Simulation summary

| formula | symmetry | system | measured | theory | remark | result |
|---|---|---|---|---|---|---|
| TaPt₂ | Cmcm | +1.5% strain applied along the [100] axis | TaPt2 (Cmcm): a = 8.403, b = 4.785, c = 4.744 Å (diffraction, on the paper's own axes) | GGA-PBEsol | - | lattice constant a 8.516 Å; lattice constant b 4.775 Å; lattice constant c 4.706 Å; density 19.82 g/cm³; mean distance to the nearest neighbour 2.705 Å; shortest distance from Pt to its first shell of neighbours 2.705 Å |
| BaCaMg | I4mm | (110)-plane biaxial strain: +1% | - | r²SCAN | - | lattice constant a 4.195 Å; lattice constant c 14.64 Å; density 2.600 g/cm³; mean distance to the nearest neighbour 3.549 Å; shortest distance from Ba to its first shell of neighbours 3.787 Å; longest distance from Ba to its first shell of neighbours 4.365 Å |
| MgLu₂GeO₆ | R3 | - | - | r²SCAN | - | lattice constant a 5.329 Å; lattice constant c 13.51 Å; density 8.137 g/cm³; mean distance to the nearest neighbour 1.972 Å; shortest distance from O to its first shell of neighbours 1.880 Å; longest distance from O to its first shell of neighbours 2.310 Å |
| Ta₅Pt | Cmmm | - | - | GGA-PBEsol | - | lattice constant a 4.582 Å; lattice constant b 13.44 Å; lattice constant c 3.325 Å; density 17.84 g/cm³; mean distance to the nearest neighbour 2.780 Å |
| ordered Mg₀.₈Zn₀.₂O | Immm | under an applied pressure of 4 GPa | - | r²SCAN | - | lattice constant a 2.958 Å; lattice constant b 4.180 Å; lattice constant c 14.79 Å; density 4.406 g/cm³; mean distance to the nearest neighbour 2.080 Å; shortest distance from Mg to its first shell of neighbours 2.069 Å |
| phi-AgIn2 | I4/mcm | -2% biaxial strain in the (001) plane | unstrained AgIn2 (γ, CuAl2 type (C16), I4/mcm): a = 6.87, c = 5.6 Å | r²SCAN | doubtful: the k-mesh, or the interpolation on it, may be too coarse | lattice constant a 6.716 Å; lattice constant c 5.860 Å; shortest distance from Ag to its first shell of neighbours 2.926 Å; longest distance from Ag to its first shell of neighbours 2.930 Å; strain normal to the (001) plane 2.178 % |
| In₂AlN₃ | I4̄m2 | (001)-plane biaxial strain: +0.75% | - | r²SCAN | - | lattice constant a 3.396 Å; lattice constant c 14.32 Å; density 6.004 g/cm³; mean distance to the nearest neighbour 2.043 Å; shortest distance from N to its first shell of neighbours 1.939 Å; longest distance from N to its first shell of neighbours 2.157 Å |
| Zn2Sn2As3Sb | C2 | - | - | GGA-PBEsol | - | lattice constant a 13.33 Å; lattice constant b 5.948 Å; lattice constant c 5.952 Å; density 5.614 g/cm³; mean distance to the nearest neighbour 2.514 Å; β of the conventional cell 116.4 ° |